compound & symmetry & case & theory & remark & theoretical band-gap energy [eV] & lab value \\
\hline
Sb4Te3Se3 & Cm & - & HSE06+D3 & - & 0.18 & Sb2Se1.5Te1.5 (alloy): optical gap 0.09 eV (optical properties) \\
Sr7Mg16HgO24 & Fmmm & no spin & PBE0 & - & 3.84 & - \\
Lu2Se3 & Fddd & - & hybrid DFT (HSE06) & - & 2.07 & - \\
Ga4SiO8 & C2/m & - & DFT (r2SCAN) & - & 3.41 & - \\
Zn$_2$GeO$_4$ (zinc orthogermanate) & Pnma, #62 & - & hybrid DFT (HSE06) & - & 4.05 & Zn2GeO4 (willemite, R-3): band gap 4.6 eV \\
Ag$_3$Er$_2$CsTe$_5$ & Cmcm, #63 & - & r2SCAN+rVV10 & 4f levels left out & 1.31 & - \\
Zr2Co2In & P4/mbm & - & DFT (r2SCAN) & - & 0.00 & - \\
AlSrSiH & P3m1, #156 & - & hybrid DFT (HSE06) & - & 1.14 & band gap 0.63 eV (powder, optical absorption) \\
Be$_{16}$Zn$_{15}$CdSe$_{32}$ & I$\bar{4}$, #82 & - & B3LYP & - & 3.66 & - \\
Sc$_8$C$_3$NCl$_4$ & R$\bar{3}$m, #166 & spin-unpolarized & DFT (r2SCAN) & - & 0.00 & - \\
ErSmO$_3$ & Pnma, #62 & - & hybrid DFT (HSE06) & 4f levels left out & 6.32 & - \\
SnCdSbP & Cc, #9 & - & r2SCAN+rVV10 & - & 0.28 & - \\
Ca$_2$Ba$_3$Si$_2$N$_6$ & C2/c, #15 & - & TASK & - & 3.17 & - \\
Tb5HgSe4 & I4/m & - & r2SCAN+rVV10 & 4f levels left out & 0.00 & - \\
InW$_{15}$B$_{16}$ & C2, #5 & - & DFT (r2SCAN) & - & 0.00 & - \\
SrBa$_2$I$_6$ & P$\bar{6}$2m, #189 & - & hybrid DFT (HSE06) & - & 3.70 & - \\
In$_3$Bi$_2$O$_8$ & Pm, #6 & - & DFT (r2SCAN) & - & 0.50 & - \\
Cu$_3$GeSe$_4$ & I$\bar{4}$2m, #121 & - & r2SCAN+rVV10 & - & 0.00 & - \\
K2Pb2O3 & I213 & - & DFT (r2SCAN) & - & 1.99 & - \\
AlGaSb$_2$ & R3m, #160 & - & an optimally tuned hybrid with spin-orbit coupling & - & 0.86 & - \\
W$_7$AgSe$_{16}$ & Cm, #8 & - & hybrid DFT (HSE06) & - & 0.00 & - \\
Cu6MnWSe8 & F-43m & - & hybrid DFT (HSE06) & - & 0.00 & - \\
Al2BiSb & I-42d & - & hybrid DFT (HSE06) & - & 1.27 & - \\
Ca4SnS5 & I4/mmm & - & hybrid DFT (HSE06) & - & 0.71 & - \\
CaWO$_4$ (calcium wolframate) & I4$_1$/a, #88 & - & hybrid DFT (HSE06) & - & 5.83 & - \\
MgLa$_2$Si$_2$ & P4/mbm, #127 & - & DFT (r2SCAN) & - & 0.00 & - \\
orthorhombic cesium strontium chloride & Pnma, #62 & start: r²SCAN & GW (G₀W₀@r2SCAN) & - & 8.58 & - \\
GaSrP & P4/nmm, #129 & - & hybrid DFT (HSE06) & - & 0.00 & - \\
Ag$_3$RhMg$_4$ & P4/mmm, #123 & - & DFT (r2SCAN) & - & 0.00 & - \\
TcRb$_3$N$_3$ & P2$_1$/c, #14 & - & hybrid DFT (HSE06) & - & 2.24 & - \\
Ho4In3 & R-3 & - & r2SCAN+rVV10 & 4f levels left out & 0.00 & - \\
SrSi7N10 & Pc & - & hybrid DFT (HSE06) & - & 5.35 & - \\